Calculations on InBP₂ (P-4m2) with DFT (r2SCAN) yield an average volume per atom of 17.8 Å³/atom. Calculations on Cs₂FeBrF₆ (I4/mmm) (↑↓↑↓ spin stacking of (001) planes) with LDA+U yield a theoretical band gap E_g of 0.67 eV. Calculations on MgAg2GeSe4 (P1) with DFT (PBEsol) yield a median photon energy hν for optical transitions of 3.079 eV and a ΔE vs. I-4 order of 13.55 meV atom⁻¹. Calculations on Ti₅CoSi₂ (P-4m2) with DFT (r2SCAN) yield a bulk modulus of 150 GPa. Calculations on Mo2S3 (P21/m) (+1.5% biaxial strain in the (001) plane) with PET-MAD-S 1.6 (machine-learned potential) yield a strain energy E_s of 3.387 meV atom⁻¹ and a mean in-plane stress (negative in compression) of 2.122 GPa. Calculations on InPd6Te (P4/mmm) (+1% uniaxial strain along [110]) with DFT (r2SCAN) yield an average volume per atom of 16.3 Å³/atom. With DFT (r2SCAN), we obtain for Cu₂InAlS₂TeSe (P1) (remark: doubtful: it includes the strain energy of another functional's geometry) a formation energy per atom of -0.64 eV/atom. With optB88-vdW, we obtain for NbW (Amm2) (uniaxial [001] strain of +1.6%) a theoretical band gap E_g of 0.00 eV. With PET-MAD-S 1.6 (machine-learned potential), we obtain for Zr8W (I4/mmm) (-0.5% biaxial strain in the (001) plane) an average volume per atom of 22.3 Å³/atom. Calculations on FeB-type MnB (Pnma) (+0.75% biaxial strain in the (010) plane) with DFT (r2SCAN) yield an average volume per atom of 8.4 Å³/atom. When unstrained MnB (Pnma) is measured, the volume is 8.59 Å³/atom (300 K, diffraction). Calculations on YAl₂GaN₄ (Cmmm) with DFT (PBEsol) yield a softest optical mode frequency at q = 0 (negative if unstable) of 103.5 1/cm. Calculations on Ca2FeRu3Si2P2 (C2) with PBEsol+DMFT yield a long-time d-shell moment in the paramagnet (maximum over sites) of 0.344 Bohr magnetons, an instantaneous d-shell moment (maximum over sites) of 1.705 Bohr magnetons and a quasiparticle mass enhancement of 1.215. With DFT (r2SCAN), we obtain for Cu₃Sn (P6₃/mmc) a length of lattice vector a of 5.529 angstrom, a c of 4.257 angstrom, a theoretical density of 9.117 g cm⁻³ and an avg. NN distance r_NN of 2.613 angstrom. In the lab, Cu3Sn (phase not stated) shows a density of 8.9 g/cm³ (298 K). Calculations on Sn₂HfGe₃Se₁₂ (P1) with DFT (r2SCAN) yield a formation energy per atom of -0.45 eV/atom. Calculations on BaTaRhO₆ (P312) with DFT (PBEsol) yield a bulk modulus of 95 GPa. Calculations on Fe₆GaGe (P-6m2) ((0001) plane strained biaxially by -3%, remaining dimensions unchanged) with DFT (PBEsol) yield a total magnetic moment per atom of 1.44 μ_B/atom.